DFT results

As measured, RbBSe3 (P21/c) has a volume of 26.77 Å³/atom (diffraction). According to GGA-PBE, RbBSe3 (Cc) has a volume per atom of 29.0 Å³ per atom. At the r2SCAN meta-GGA level, Ba2CoFeO5 (Pma2) shows an E_form of -2.14 eV atom⁻¹. At the r2SCAN meta-GGA level, BaPd4CuPb3 (Cmcm) shows a total magnetic moment per atom of 0.00 μB per atom. At the r2SCAN+rVV10 level, ScNbI7 (C2/m) shows a volume per atom of 36.5 Å³ per atom. At the HSEsol level, Rb2TiTeS2 (C2/m) shows an E_form of -1.34 eV atom⁻¹. At the r2SCAN+U level, BeCoSiO4 (I2_12_12_1) shows a calculated E_g of 3.74 eV. At the r2SCAN meta-GGA level, Mn3Cu3SbAs2 (P-62m) shows a ρ of 7.14 g/cm^3, a cohesive energy of the solid of 3.44 eV atom⁻¹ and a DOS(E_F) of 0.107 per eV per atom. At the GGA-PBE level, ordered BiBr0.5Cl2.5 (P1) shows an E_form of -1.00 eV atom⁻¹. At the r2SCAN meta-GGA level, ordered Mg0.875Zn0.125 (Im-3m) shows an E_form of 0.04 eV atom⁻¹. According to r2SCAN+U, brownmillerite-type La2Co2O5 has a calculated E_g of 2.49 eV. At the an optimally tuned hybrid with spin-orbit coupling level, cubic CsPbCl3 (Pm-3m) shows a calculated E_g of 2.34 eV. At the r2SCAN+rVV10 level, CsNa2BSe3 (Pmmn) shows a total magnetic moment per atom of 0.00 μB per atom. At the GGA-PBE level, TiTaOs2 (P4/mmm) shows a ρ of 16.34 g/cm^3, a cohesive energy of the solid of 8.04 eV atom⁻¹ and a DOS(E_F) of 0.74 per eV per atom. Experimentally, ErMoB3 (P21/m) has a volume of 11.31 Å³/atom (diffraction). At the GGA-PBE level, ErMoB3 (P2_1/m) shows a volume per atom of 11.6 Å³ per atom. At the r2SCAN meta-GGA level, Mn6FeIrGe (Pmn2_1) shows a volume per atom of 13.6 Å³ per atom. At the r2SCAN+rVV10 level, YAuSn (R3m) shows an E_form of -0.93 eV atom⁻¹.